Pb2CrO5 [C2/m]
functional: r2SCAN+rVV10
energy of formation: -1.70 eV per atom
measured: formation enthalpy = -1172 kJ/mol (298.15 K, acid solution calorimetry)

Bi2Pd2Sr [P2_1/m, no. 11]
functional: r2SCAN+rVV10
energy of formation: -0.64 eV per atom

Rh5Ir3 [P4/mmm]
functional: r2SCAN
energy of formation: -0.02 eV per atom

glaserite-type K3NaSe2O8 [P-3m1, no. 164]
functional: r2SCAN+rVV10
energy of formation: -1.59 eV per atom

MnNi3Te4 [P-3m1, no. 164]
functional: r2SCAN
energy of formation: -0.23 eV per atom

BeCdSn2P4 [I-4]
functional: r2SCAN
energy of formation: -0.21 eV per atom

ZnInAsTe [R3m]
functional: r2SCAN
energy of formation: -0.47 eV per atom

IrBa2O4 [I4/mmm, no. 139]
functional: r2SCAN
energy of formation: -2.13 eV per atom

Ba2InTaO6 [Fm-3m]
functional: r2SCAN
energy of formation: -2.98 eV per atom

tsumoite (BiTe)
functional: LDA
energy of formation: -0.18 eV per atom
measured: formation enthalpy = -34 kJ/mol (298 K, EMF of concentration cells)

Al5Pd2Hf [I4/mmm, no. 139]
functional: r2SCAN
energy of formation: -0.69 eV per atom

Y2ZrN3 [P-3m1]
functional: r2SCAN
energy of formation: -1.97 eV per atom

olivine Mg2SiO4
functional: r2SCAN
energy of formation: -3.08 eV per atom
measured: formation enthalpy = -2176.9 kJ/mol (single crystal, 298.15 K, HF solution calorimetry)

Ir3Zr5 [P6_3/mcm, no. 193]
functional: r2SCAN
energy of formation: -0.81 eV per atom

rock-salt HfN [Fm-3m]
functional: r2SCAN
energy of formation: -1.92 eV per atom
measured: formation enthalpy = -88.2 kcal/mol (B1, 298 K)

VGe [P2_13, no. 198]
functional: r2SCAN
energy of formation: -0.26 eV per atom

scheelite-type ZrGeO4
functional: r2SCAN
energy of formation: -2.80 eV per atom

Ti3V2Ge3 [P63/mcm]
functional: r2SCAN
energy of formation: -0.68 eV per atom

fergusonite NbYO4 [C2/c, no. 15]
functional: r2SCAN
energy of formation: -3.46 eV per atom

Sn2Sc6O [P-3m1, no. 164]
functional: r2SCAN
energy of formation: -1.16 eV per atom

AlGaTa4C2 [P-6m2, no. 187]
functional: r2SCAN
energy of formation: -0.58 eV per atom

Ga2Ta5Si [I4/mcm, no. 140]
functional: r2SCAN
energy of formation: -0.43 eV per atom

Ta2Bi2CaO9 [Cmc2_1, no. 36]
functional: r2SCAN
energy of formation: -2.61 eV per atom

Zr3ScSb2 [I4mm, no. 107]
functional: r2SCAN
energy of formation: -0.79 eV per atom

GaFe12Si3 [R-3m, no. 166]
functional: r2SCAN
energy of formation: -0.16 eV per atom

Mn5Ni8Sn3 [R-3m]
functional: r2SCAN
energy of formation: -0.24 eV per atom

W3TiN4 [Pm-3m, no. 221]
functional: r2SCAN
energy of formation: -0.31 eV per atom

CrY3C3 [Cmcm, no. 63]
functional: PBEsol
energy of formation: -0.36 eV per atom

Al3InP4 [P-43m, no. 215]
functional: r2SCAN+rVV10
energy of formation: -0.62 eV per atom

NiVTe2 [Pmna]
functional: r2SCAN
energy of formation: -0.41 eV per atom

GaMn3Cr2 [P-3m1, no. 164]
functional: r2SCAN
energy of formation: -0.09 eV per atom

Zr2SnC MAX phase [P63/mmc]
functional: r2SCAN
energy of formation: -0.88 eV per atom